CHGNet 0.3.0 (machine-learned potential) predicts that F5 Li2 Mn1 (C2/c) (uniaxial [010] strain of +1%) (remark: not the ground state) has a volume of 11.2 Å³/atom. In experiments on unstrained F5 Li2 Mn1 (C2/c), the volume is 10.62 Å³/atom (diffraction).
PBE+U gives NiVMoO7 (P-1) a volume of 14.4 Å³/atom.
PET-OMat-S (machine-learned potential) predicts that Pd1 Pt1 Si2 (P2_1/m) has a volume of 15.2 Å³/atom.
rigid-ion Morse (force field) predicts that Ba2 O6 Ti1 Zr1 (P4/mmm) (uniaxial [110] strain of -0.75%) has a volume of 13.8 Å³/atom.
PBEsol gives Nb1 P1 Se4 (Cmmm) a volume of 22.9 Å³/atom.
PBE+D3(BJ) gives Mo1 Nb1 S6 W1 (Cm) a volume of 17.5 Å³/atom.
PBEsol predicts that cubic SrSnO3 (Pm-3m) has a volume of 13.5 Å³/atom. Experimentally, SrSnO3 (Pnma) has a volume of 13.13 Å³/atom (diffraction).
PET-OMAD-S (machine-learned potential) predicts that ScNbTe2 (P-3m1) has a volume of 22.3 Å³/atom.